First-principles data

Calculations on NbMo2GeSi5 in Cm with MACE-MPA-0 (machine-learned potential) yield a bulk modulus K of 209 GPa.
With PET-OMat-S (machine-learned potential), we obtain for PdNi3GeSi3 in Pm a bulk modulus K of 147 GPa.
With PBEsol, we obtain for Y2ScAlN4 in P2/m a bulk modulus K of 189 GPa.
Calculations on HgSiNP in P3m1 with PET-OMat-S (machine-learned potential) yield a bulk modulus K of 87 GPa.
Calculations on Eu2CoAg in P4/mmm with PET-OMat-S (machine-learned potential) yield a bulk modulus K of 40 GPa.
With SevenNet-l3i5 (machine-learned potential), we obtain for CdZnSi2O6 in R3 a bulk modulus K of 117 GPa.
Calculations on PtAgCu2 in P2 with EAM (force field) yield a bulk modulus K of 133 GPa.
With MACE-MPA-0 (machine-learned potential), we obtain for Fe3PtPd4 in P4/mmm a bulk modulus K of 181 GPa.
With PBEsol, we obtain for OsSnSe in Pmn2_1 a bulk modulus K of 141 GPa.
With r2SCAN, we obtain for fluorite TiO2 in Fm-3m a bulk modulus K of 276 GPa. In experiments on TiO2 (phase not stated), the bulk modulus is 208 GPa.
With PET-OMat-S (machine-learned potential), we obtain for In4GaSb2As3 in R3m a bulk modulus K of 44 GPa.
With PBE, we obtain for Cu2InAlSe4 in P-3m1 a bulk modulus K of 51 GPa.
With PET-OMat-S (machine-learned potential), we obtain for ZnCdO2 in P4/mmm a bulk modulus K of 137 GPa.
Calculations on Ta4GeAlC2 in P-6m2 with SevenNet-l3i5 (machine-learned potential) yield a bulk modulus K of 179 GPa.
Calculations on NbP in I4_1md with r2SCAN yield a bulk modulus K of 196 GPa. As measured, it has a bulk modulus of 207 GPa (synchrotron XRD in a diamond anvil cell).
Calculations on LiGa3 in Pm-3m with rev-vdW-DF2 yield a bulk modulus K of 47 GPa.